| Crystal | Symmetry | System | Theory | Cell volume per atom [Å³/atom] | experimental value |
|---|---|---|---|---|---|
| cubic ZnPd2Cu | Fm-3m | -1.6% biaxial strain in the (110) plane | CHGNet 0.3.0 (machine-learned potential) | 13.9 | - |
| HfTaNbIr | F-43m | - | optB88-vdW | 17.5 | - |
| hexagonal Sn2PbTe3 | P6_322 | - | PBEsol | 32.4 | - |
| tetragonal AlInN2 | P-4m2 | - | r2SCAN+D3(BJ) | 12.7 | - |
| rock-salt radium selenide | - | - | PBEsol | 38.4 | - |
| tetragonal K2HgSnSe4 | I-42m | +1.5% biaxial strain in the (001) plane | PBEsol | 28.6 | unstrained K2HgSnSe4 (I-42m): volume 28.27 Å³/atom (diffraction) |
| monoclinic Ti2NbGeSi5 | C2 | - | LDA | 14.1 | - |
| orthorhombic Al2BiSbO8 | Cmmm | - | LDA | 10.5 | - |
| tetragonal AgHg2GaTe4 | I-42m | - | HSE06 | 33.1 | - |
| trigonal SrMgCu2Si2 | P-3m1 | - | PBEsol | 17.8 | - |
| CsCaBr3 | P4/mbm | - | r2SCAN+D4+SOC | 36.5 | - |
| Cu2ScGaS4 | I-4 | - | WC | 19.6 | - |